Simulation summary

SnSi5Ge6 in Pmm2, +1.5% uniaxial strain along [010], other dimensions held
functional: PBE0@PBE
theoretical min. direct gap: 1.353 eV

Pb2AlPtLa2 in Imm2
functional: PET-OMAD-S (machine-learned potential)
lowest Γ-point phonon frequency excluding acoustic modes (imaginary reported as negative): -76.53 cm^-1

CaF2 in P42/mnm, +2.4% biaxial strain in the (001) plane
functional: DFT-PBE
remark: without LO-TO splitting
highest Γ-point phonon frequency: 391 cm^-1
observed: unstrained CaF2 (fluorite, Fm-3m): highest zone-centre phonon = 323 cm⁻¹ (single crystal, 300 K, Raman spectroscopy)

Sc4Co7Ge6 in Im-3m, -0.8% uniaxial strain along [111]
functional: DFT-r2SCAN
near-Fermi-level density of states (DOS, window half-width ≈ 0.4 eV): 0.543 states/eV per atom
elastic strain energy: 0.773 meV/atom
uniaxial tensile stress (negative in compression): -2.224 GPa

AlGa2N3 in P3m1
functional: PET-OMat-S (machine-learned potential)
bulk elastic modulus: 175 GPa

FeBiLaScO6 in R3, +0.8% (0001) biaxial strain
functional: SevenNet-l3i5+D3(BJ) (machine-learned potential)
average volume per atom: 13.0 Å³ per atom

ordered W0.5Mo0.5S2, two-dimensional crystal, both in-plane lattice constants changed by +1.5%
functional: DFT (LDA)
ionization potential: 6.04 eV

HfZr3O8 in Pmm2, +2.4% biaxial strain in the (100) plane
functional: DFT-r2SCAN
electron effective mass: 0.92 mₑ

tantalum nitride in Fm-3m, in the ZrN lattice
functional: DFT (LDA)
elastic tensor component C44: 38.27 GPa
Poisson's ratio from the Hill-averaged bulk and shear moduli: 0.343
longitudinal sound velocity vl (polycrystalline): 4.548 km/s
speed of sound (shear waves, polycrystal): 2.226 km/s
θD from the mean sound velocity: 328.4 K

Ni2PdCo in C2/m
functional: DFT-r2SCAN
magnetization M: 0.95 μ_B/atom

Cu3Zn2O5 in R-3m
functional: DFT (LDA)
remark: doubtful: it includes the strain energy of another functional's geometry
formation energy per atom: -1.05 eV atom⁻¹

β-TaNO in P21/c, +3% uniaxial strain along [100], other dimensions held
functional: DFT-PBE
electron effective mass: 1.08 mₑ

PdCo2Fe3 in P4/mmm
functional: PET-OMat-S (machine-learned potential)
elastic tensor component C44: 99.89 GPa
Poisson's ratio from the Hill-averaged bulk and shear moduli: 0.325
longitudinal sound velocity vl (polycrystalline): 5.478 km/s
speed of sound (shear waves, polycrystal): 2.788 km/s
θD from the mean sound velocity: 403.2 K

wurtzite silicon carbide, (0001) biaxial strain, ε∥ = +2%, ε⊥ = 0
functional: GFN1-xTB (tight binding)
elastic strain energy: 13.99 meV/atom
direction-averaged in-plane stress σip (positive for tension): 9.497 GPa

PbMgLi2 in P6_3/mmc
functional: MACE-MPA-0 (machine-learned potential)
average volume per atom: 22.7 Å³ per atom
observed: PbMgLi2 (Fm-3m): volume = 19.49 Å³/atom (diffraction)

diamond (carbon), (001) biaxial strain, ε∥ = -3%, ε⊥ = 0
functional: GFN1-xTB (tight binding)
hole conductivity effective mass (directional harmonic mean): 0.399 mₑ
elastic strain energy: 44.24 meV/atom
direction-averaged in-plane stress σip (positive for tension): -45.12 GPa
observed: unstrained C (diamond, Fd-3m): hole mass = 0.75 m_e (298 K)

AgRb5Te3 in P-62m
functional: PET-OMat-S (machine-learned potential)
elastic tensor component C11: 19.78 GPa
elastic tensor component C12: 19.24 GPa
elastic tensor component C13: -1.67 GPa
elastic tensor component C33: 16.67 GPa
elastic tensor component C44: -1.21 GPa

Ni3Fe in P4/mmm
functional: vdW-DF2
near-Fermi-level density of states (DOS, window half-width ≈ 0.2 eV): 1.129 states/eV per atom
average Fermi velocity: 2.831 10⁵ m/s
DOS spin polarization near EF: -70.44 %
largest single-site spin moment (m_max): 2.572 μ_B
observed: Ni3Fe (Cu3Au type, Pm-3m): ordered moment = 2.97 μB (for Fe, ordered, neutron diffraction)

WCd2GeO6 in R3
functional: PET-OMat-S (machine-learned potential)
bulk elastic modulus: 90 GPa

CsK3 in Fm-3m
functional: PW91
remark: without LO-TO splitting
highest Γ-point phonon frequency: 63 cm^-1

CuCo in P4/nmm
functional: DFT-PBEsol
remark: doubtful: it includes the strain energy of another functional's geometry
formation energy per atom: 0.11 eV atom⁻¹

NbZrPb2O6 in Fm-3m
functional: LAK
near-Fermi-level density of states (DOS, window half-width ≈ 0.2 eV): 0.392 states/eV per atom

gallium nitride, +1% (0001) biaxial strain
functional: DFT (LDA)
hole conductivity effective mass (directional harmonic mean): 0.408 mₑ
elastic strain energy: 3.009 meV/atom
direction-averaged in-plane stress σip (positive for tension): 4.209 GPa
observed: unstrained GaN (wurtzite, P63mc): hole mass = 0.8 m_e (approximate)

TaMoS2Se2 in P3m1, -0.75% biaxial strain in the (0001) plane
functional: PBE+D3(BJ)
theoretical band-gap energy: 0.00 eV